First-principles data

Crystal  Space group  Case  Functional  Remark  Result  observed
GaAlS3  Cc  +1% uniaxial strain along [001]  r²SCAN  -  total (electronic + ionic) dielectric constant 8.5  -
Eu2FeH6  #225  biaxially strained by +0.5% in the (001) plane  N12  -  atomic volume 10.3 A^3/atom  -
kesterite-type copper zinc germanium sulfide  -  -  HSE06  -  cell length a 5.355 angstrom; c lattice constant 10.56 angstrom; density 4.314 g/cm^3; mean nearest-neighbor separation 2.275 angstrom; shortest Zn–neighbor distance in the first coordination shell 2.342 angstrom; longest Zn bond length in the first coordination shell 2.342 angstrom  a = 5.342, c = 10.51 Å (X-ray diffraction); Cu2ZnGeS4 (orthorhombic wurtz-stannite, Pmn21): density = 4.37 g/cm³ (observed)
ScAlIr2  #123  -  GGA-PBEsol  -  bulk modulus 212 GPa  -
Al2AsSb  P3m1  -  TASK  -  computed minimum vertical band gap 1.611 eV  -
TaNb2W3C3  #156  -  r²SCAN  -  bulk resistivity at room temperature 19.0 μΩ-cm  -
HgTl2Cl2  #139  -  HSE06  -  computed bandgap 2.99 eV  -
ordered InBr0.75Cl0.25  #8  -  HSE06  -  bulk modulus 11 GPa  -
ZrCo2Zn  #139  lattice fixed to that of VCo2Zn  PBEsol+DMFT  -  maximum dynamically screened moment of a d shell in the paramagnetic state 0.042 Bohr magnetons; largest instantaneous d-shell magnetic moment 1.346 Bohr magnetons; quasiparticle mass renormalization 1.235  -
HfSnS2Se2  #44  -  r²SCAN  -  ΔE_f -1.02 eV atom⁻¹  -
La2IrPd  #38  -  PET-OMat-S (machine-learned potential)  without LO-TO splitting  maximum zone-center phonon frequency (no LO-TO splitting) 128 cm⁻¹  -
MoAs2 (molybdenum diarsenide)  #12  +4.5% strain applied along the [001] axis  MACE-MPA-0 (machine-learned potential)  without LO-TO splitting  maximum zone-center phonon frequency (no LO-TO splitting) 247 cm⁻¹  -